First-principles data

According to GFN1-xTB (tight binding), monoclinic GaB5P6 (Cm) has a theoretical Eg of 0.59 eV. According to PBE, tetragonal YCr4Si2 (P4_2/mnm) has a formation enthalpy of -0.21 eV atom⁻¹. According to rSCAN, monoclinic Ag2Ni3Sn2 (C2/m) (+1.5% strain along the [010] axis, no transverse cell relaxation) has a DOS near EF (about ±0.2 eV) of 0.582 states/eV per atom, an energy relative to the unstrained structure of 1.505 meV per atom and a uniaxial tensile stress (negative in compression) of 1.881 GPa. According to SevenNet-l3i5 (machine-learned potential), monoclinic PbMg3Se2Te2 (Pm) has a GH of 5.76 GPa, a Young's modulus (Voigt–Reuss–Hill average) of 16.27 GPa, a Poisson's ratio νH in the Hill approximation of 0.411, a longitudinal sound speed in the polycrystalline material of 2.996 km s⁻¹, a polycrystalline transverse sound velocity of 1.164 km s⁻¹ and a Debye temperature (elastic) of 121.5 K. At the PBE level, AuInSe2 (P3m1) shows a compression modulus of 32 GPa. At the PBE+D3(BJ) level, CdI2-type HfS2 (-0.5% (0001) biaxial strain) shows a volume of 21.4 Å3/atom. At the SevenNet-0 (machine-learned potential) level, A15 V3Pt (Pm-3n) shows a volume of 14.0 Å3/atom. Measurements on it find a volume of 13.95 Å³/atom (diffraction). According to MACE-MPA-0 (machine-learned potential), CoPd2Ni (Pmm2) has a GH of 68.42 GPa, a Young's modulus (Voigt–Reuss–Hill average) of 182.4 GPa, a Poisson's ratio νH in the Hill approximation of 0.333, a longitudinal sound speed in the polycrystalline material of 5.164 km s⁻¹, a polycrystalline transverse sound velocity of 2.586 km s⁻¹ and a Debye temperature (elastic) of 363.5 K.